DFT results

Formula & Symmetry & System & measured & Functional & Result \\
\hline
K2Rh3S6 & P-31m & - & - & DFT (r2SCAN) & density ρ 4.03 g/cm^3; E$_{coh}$ per atom 4.08 eV atom⁻¹; electronic density of states at the Fermi level N(E$_F$) 0.81 per eV per atom \\
gallium oxychloride (GaOCl) & Pca2$_1$, orthorhombic & - & - & a calculation of effective masses (r2SCAN on HSE06+D3's structure, without spin-orbit coupling) & average hole effective mass 3.10 m_e; electron effective mass for density of states calculations 0.47 m_e; lightest principal electron mass 0.38 m_e; m*$_e$ along the heaviest axis 0.65 m_e; CB to CB+1 separation ΔE at the CBM k-point 3.17 eV; valence-band DOS effective mass 4.22 m_e \\
Ba6Pb2Bi & I4mm & - & - & DFT-PBEsol & density ρ 5.93 g/cm^3; electronic density of states at the Fermi level N(E$_F$) 0.51 per eV per atom \\
perovskite lanthanum indate & - & - & - & DFT (r2SCAN) & density ρ 7.12 g/cm^3; energy above the convex hull of competing phases -31 meV atom⁻¹; E$_{coh}$ per atom 5.77 eV atom⁻¹ \\
OSeZr & P4/nmm, tetragonal & - & - & r2SCAN+rVV10 & max. Brillouin FOM (n⁷p²/ρv) 321 10⁻⁹ m² s/kg; pressure derivative of the average refractive index (dn/dP) -1.41 10⁻³ per GPa; maximum stress-optic constant C 12.59 per TPa; maximum acousto-optic figure of merit M$_2$ for longitudinal waves 8.66 10⁻¹⁵ s³/kg \\
zinc-blende cuprous chloride & - & - & volume = 19.90 Å³/atom (diffraction) & DFT (r2SCAN) & mean atomic volume 19 Å^3/atom \\
H$_5$La$_2$ & R$\bar{3}$m, rhombohedral & - & - & r2SCAN+rVV10 & largest plasma energy ħω_p along any direction 2.58 eV; ħω_p,max − ħω_p,min 1.83 eV \\
KNaNb2N4 & I-4 & temperature: 300, bands: hse06, carriers: holes, doping: 19 & - & r2SCAN's bands fitted to HSE06's (with spin-orbit coupling) & E$_g$ used (HSE06+SOC) 3.43 eV \\
Ge$_2$PdPtSe$_2$ & P2$_1$, monoclinic & - & - & hybrid DFT (HSE06) & calculated energy band gap 0.4 eV \\
CsCl-type TlBr & Pm-3m & - & hole mass = 0.7 m_e (cubic, polaron) & r2SCAN+rVV10 & highest hole effective mass in any crystal direction 0.42 m_e; energy separation between the highest and second-highest valence bands at the VBM k-point 0.98 eV; smallest splitting between the lowest and next conduction bands near the conduction band minimum 3.81 eV; smallest energy separation to the next band among states near the valence band maximum 0.87 eV; max(⟨m$_e$*⟩, ⟨m$_h$*⟩) 0.42 m_e; heavier-to-lighter carrier mean effective mass ratio 1.96 \\
AgBaSn & P6$_3$/mmc, hexagonal & - & - & r2SCAN+rVV10 & minimum plasma energy over polarizations 1.74 eV; solar absorptance of a flat surface 46 %; −Re(ε)/Im(ε) at a wavelength of 1064 nm 0.00; reflectance R at λ = 1064 nm 55 %; daylight transmittance at a film thickness of 10 nm 55 %; absolute reflectance anisotropy between polarizations at 1064 nm 28 points \\
L12 Al$_3$Lu & - & - & - & DFT (r2SCAN) & r2SCAN plasma frequency 6.21 eV; electrical resistivity of a square nanowire 8 nm wide at 300 K (r2SCAN) 26.4 uOhm cm; ρ$_{ph}$(77 K) from Ziman's formula with r2SCAN 0.75 uOhm cm; r2SCAN phonon-limited TCR at 300 K 0.39 % per K; electron transport lifetime τ$_{tr}$ at 300 K (Drude model, r2SCAN) 18.2 fs; ratio of the largest to the smallest principal resistivity calculated with r2SCAN 1 \\